Simulation summary

| compound | symmetry | functional | remark | formation energy [eV/atom] | measured |
|---|---|---|---|---|---|
| In2FeSi | P63/mmc | PET-OMat-S (machine-learned potential) | doubtful: it relaxed to a cell whose proportions differ from the given one's by over 8% | 0.16 | - |
| TlRhNbLi | F-43m | DFT-r2SCAN | - | -0.22 | - |
| aluminum telluride | I41md | DFT-HSE06 | doubtful: it includes the strain energy of another functional's geometry | -0.57 | Al2Te3 (phase not stated): formation enthalpy -78 kcal/mol (298 K, combustion microbomb calorimetry) |
| KCaBN2 | I-4m2 | PET-OMAD-S (machine-learned potential) | - | -0.76 | - |
| CaAl2TiO6 | R3 | DFT-r2SCAN | - | -3.28 | - |
| strontium iodide | R-3m | RPA@r2SCAN | - | -2.13 | SrI2 (orthorhombic, Pbca): formation enthalpy -568 kJ/mol |
| NaNCO | R3m | DFT-PBEsol | - | -0.97 | formation enthalpy -405 kJ/mol (298.15 K, critically evaluated thermochemical data) |
| BaMg4Ga2Si | P4/mmm | DFT-HSE06 | - | -0.28 | - |
| MoTi4Nb | P3m1 | PET-OMat-S (machine-learned potential) | - | 0.01 | - |
| NaKAuP | Ama2 | DFT-r2SCAN | - | -0.55 | - |
| CuNiRu | I4mm | rev-vdW-DF2 | - | 0.17 | - |
| Cs2B2ZrO6 | R-3m | DFT-HSE06 | - | -2.71 | - |
| ZnAg2SiTe4 | I-42m | DFT-HSE06 | - | -0.27 | - |
| ordered Sr0.5Ca0.5Br | R-3m | vdW-DF3-opt2 | - | -1.62 | - |
| SnCuPdSc | F-43m | TM | - | -0.67 | - |
| Cd2ZnSSe2 | P3m1 | DFT (LDA) | - | -0.47 | - |
| La2TiNbGe2 | P-4m2 | PET-OMat-S (machine-learned potential) | - | -0.60 | - |
| Al4CuRh3 | P4/mmm | BLYP | doubtful: it includes the strain energy of another functional's geometry | -0.84 | - |
| ZrIrCoAl | F-43m | rev-vdW-DF2 | - | -0.75 | - |
| HfY2MgO6 | R-3 | optB86b-vdW | doubtful: it includes the strain energy of another functional's geometry | -3.58 | - |
| AlCo2Ti2 | Immm | DFT-r2SCAN | - | -0.37 | - |
| BaSrNH | R3m | DFT-r2SCAN | - | -0.74 | - |
| NiCuCaP2 | I-4m2 | DFT-HSE06 | - | -0.77 | - |
| TiPtAl2 | P4/mmm | RPA@r2SCAN | - | -0.71 | - |